Calculated properties

According to MACE-MPA-0 (machine-learned potential), ordered Zr₀.₂₅Ti₀.₇₅O₂ in C222 has an average volume per atom of 13 Å^3/atom.

At the r²SCAN level, Sn4Ge2Se3Te3 in P2/m (at 4 GPa) shows an average volume per atom of 26 Å^3/atom.

According to GW (G0W0 from PBEsol), copper scandium oxide in P6₃/mmc (in the CuGaO₂ lattice) has a theoretical minimum vertical band gap of 2.979 eV. In experiments on unstrained CuScO2 (3-layer polytype, R-3m), the optical gap is 3.88 eV (powder, UV-vis absorption spectra).

At the RPBE level, α-LiAlO2 in R-3m shows a lowest ω_opt(Γ) (< 0 if imaginary) of 218.7 cm⁻¹ and a direction-averaged optical dielectric constant of 3.096.

At the GGA-PBE level, ZnTaN₂ (zinc tantalum nitride) in P6̄m2 (in the MnTaN₂ lattice) shows an electronic DOS in a window of about ±0.2 eV centered on the Fermi energy of 0.412 states/eV per atom and an avg. Fermi velocity vF of 3.727 10⁵ m/s.

According to GGA-PBEsol, NbTiBaLiO₆ in F4̄3m has a lowest ω_opt(Γ) (< 0 if imaginary) of -211.2 cm⁻¹.

According to GGA-PBEsol, CdZnS2 in P3m1 (P3m1 order with 12% unlike pairs) (remark: doubtful: it includes the strain energy of another functional's geometry) has an energy relative to the P3m1 ordering with 25% unlike pairs of -0.032 meV atom⁻¹.

According to r²SCAN, ZnPbSSe in P4/mmm has an electronic DOS in a window of about ±0.2 eV centered on the Fermi energy of 0.184 states/eV per atom and an avg. Fermi velocity vF of 7.237 10⁵ m/s.